Calculated properties

SbTeCl (space group P6₃mc) was studied in PET-OMAD-S+D3(BJ) (machine-learned potential), where its ΔE_f equals -0.47 eV per atom.

Within hybrid DFT (HSE06), TaNO (space group C2/m) (biaxial ε_∥ = +1.2%, (100) plane) is found to have a calculated energy gap of 3.19 eV. In the lab, unstrained TaNO (C2/m) shows an optical gap of 2.15 eV (roughly, at an unstated temperature).

LaCo2GeP (space group I4mm) was studied in DFT (PBEsol), where its ΔE_f equals -0.86 eV per atom.

LaRhP (space group I41md) was studied in DFT (r2SCAN), where its cell volume per atom equals 20.6 Å3/atom.